Simulation summary

| Crystal | Symmetry | System | experiment | Functional | Result |
|---|---|---|---|---|---|
| K2CdGeS4 | I-42m, No. 121 | - | - | r2SCAN+rVV10 | magnetic moment 0.00 Bohr magnetons per atom |
| Mg5Ag | Amm2, No. 38 | - | - | r²SCAN | ΔE_f -0.05 eV per atom |
| Ga2Ge2O7 | C2/c | - | - | HSE | magnetic moment 0.00 Bohr magnetons per atom |
| tricalcium tungstate | R-3, No. 148 | - | Ca3WO6 (P21/c): volume 12.91 Å³/atom (diffraction) | r²SCAN | cell volume per atom 13.9 Å^3/atom |
| Ga2GeSe | I-42d | - | - | r²SCAN | density 5.09 g cm⁻³; energy relative to competing phases -6 meV atom⁻¹; cohesion energy 3.37 eV per atom |
| GaGeO3 | C2/c, No. 15 | - | - | HSE | computed minimum direct band gap 3.25 eV |
| ordered Ga0.5Al0.5N | P3m1, No. 156 | - | - | Boltzmann equation in r2SCAN | off-diagonal fraction κ_OD/κ_L at 300 K (BTE, r2SCAN) 0.03 %; ratio of κ_L in the most conductive direction to that in the least conductive at 300 K (Boltzmann transport, r²SCAN) 1.60; lattice contribution to the thermal conductivity along the least conducting axis at 300 K, calculated by solving the BTE with the r²SCAN functional 133.08 W/(m·K); average phonon broadening relative to mode frequency at 300 K from the BTE with the r2SCAN functional 0.31 %; directionally averaged lattice thermal conductivity κ_L at 300 K from the r2SCAN phonon BTE 186.59 W/(m·K) |
| MgHgCd2Se4 | I-42m | (102) surface | - | r²SCAN | valence band maximum below the vacuum level 6.00 eV |
| Tl2CdSnTe4 | I-42m, No. 121 | - | - | HSE | computed minimum direct band gap 1.10 eV |
| schafarzikite-type zinc antimonite | - | (110) surface plane | - | r²SCAN | valence band maximum below the vacuum level 6.35 eV |
| silver(I,III) oxide | P21/c, No. 14 | (11-1) surface plane | - | r²SCAN | surface formation energy 0.87 J m-2 |
| CrV2S4 | C2/m, No. 12 | - | - | r2SCAN, with independent particles | film extinction coefficient at 248 nm 1.80; n (film, λ = 248 nm) 2.41 |
| Cu2In2Se3S | C2 | - | - | HSE | magnetic moment 0.00 Bohr magnetons per atom |
| Tl2BeCl4 | Pnma, No. 62 | - | - | HSE | computed bandgap energy 5.01 eV |
| Mg2Ni2Ge | C2/c, No. 15 | - | - | r²SCAN | modulus of rigidity (G) 40 GPa; Young's modulus (Y) 104 GPa |
| YPdAu2 | Pmmn, No. 59 | - | - | r²SCAN | cell volume per atom 18.8 Å^3/atom |